Simulation summary

PBE predicts that RbCd₂AsTe [I-4m2, #119] has a density of 4.415 g/cm3, a ⟨d_NN⟩ of 2.892 Å, a length of lattice vector a of 4.920 Å, a unit cell dimension c of 15.94 Å and an average nearest-neighbor distance at the 2-coordinate Te site of 2.825 Å.
PBE predicts that K3Re2OBr10 [I4/mmm] (-3% uniaxial strain along [001]) has a largest atomic spin magnetic moment of 0.980 μ_B.
rev-vdW-DF2 gives MnNiP₂S₆ [C2, #5] a volume of 19.0 Å³ per atom.
Experiment gives SrO (phase not stated) a band gap of 5.7 eV (indirect, approximate). GW (G₀W₀@PBE) predicts that SrO [P6₃/mmc, #194] (initialized in the wurtzite phase) has a theoretical VBM–CBM gap of 4.08 eV.
r²SCAN predicts that Rh2O3(III)-type In₂O₃ has a hole conductivity effective mass (directional harmonic mean) of 2.159 m₀.
PET-OMat-S+D3(BJ) (machine-learned potential) predicts that K₂Ag₂SeTe [P4mm, #99] has a volume of 27.1 Å³ per atom.
r²SCAN gives a 2D sheet of V₂MoO₈ (ε = +1% along the shortest lattice translation, zero transverse strain) a hole conductivity effective mass (directional harmonic mean) of 5.475 m₀, a ΔE vs. the undeformed cell of 0.831 meV/atom and a 2D uniaxial stress σ (positive in tension) of 0.880 N/m.
When MnCoP (Pnma) is measured, the volume is 11.64 Å³/atom (diffraction). PBEsol predicts that MnCoP [P-62m] has a volume of 10.8 Å³ per atom.
LAK gives GaAlN₂ [P3m1, #156] (under uniaxial strain of -0.5% in the [1-100] direction) a volume of 11.1 Å³ per atom.
PET-MAD-S 1.6 (machine-learned potential) gives Li₄AgF₅ [R-3m, #166] an incompressibility of 74 GPa.
PBEsol+D3 predicts that Na₄Br₃Cl [Pm-3m, #221] has a heat of formation of -1.84 eV atom⁻¹.
LDA predicts that IrNiSi4 [P4/mmm] has a volume of 13.9 Å³ per atom.
PET-OMat-S (machine-learned potential) gives In₃GaN₄ [Pm, #6] (under uniaxial strain of +1.6% in the [010] direction) a volume of 15.0 Å³ per atom.
Measurements on unstrained MnPd2Sb (Fm-3m) find a volume of 16.48 Å³/atom (diffraction). MACE-MPA-0 (machine-learned potential) predicts that Heusler MnPd₂Sb [Fm-3m, #225] (under uniaxial strain of +0.8% in the [001] direction) has a volume of 17.0 Å³ per atom.
PBE gives NbRu₃O₈ [Cmmm, #65] ((100) in-plane biaxial strain of -1%) a volume of 10.8 Å³ per atom.
r²SCAN gives MnMo₃P₄ [P-6m2, #187] a magnetization M of 0.20 μB per atom.
PBE+U gives Rb₂LiNi₃F₁₂ [C2/m, #12] a magnetization M of 0.06 μB per atom.
PBEsol predicts that a sheet of MnBi2S4 has a theoretical VBM–CBM gap of 0.82 eV.
PET-OMat-S (machine-learned potential) gives PbAs2O6 [P-31m] a volume of 13.3 Å³ per atom.
GFN1-xTB (tight binding) predicts that AlB₅N₆ [Cm, #8] (at a pressure of 4 GPa) has a volume of 6.7 Å³ per atom.
SevenNet-0 (machine-learned potential) gives Sr₂MgGe₂O₇ [P-42₁m, #113] a volume of 15.3 Å³ per atom.
PBE predicts that Pb₂HfZrO₆ [I4mm, #107] has a theoretical VBM–CBM gap of 2.19 eV.
SevenNet-0 (machine-learned potential) gives AgBiO₂ [R-3m, #166] a volume of 15.9 Å³ per atom.
SevenNet-0+D3(BJ) (machine-learned potential) gives MgSnN₂ [R3m, #160] (under uniaxial strain of +2% in the [0001] direction) a volume of 14.3 Å³ per atom.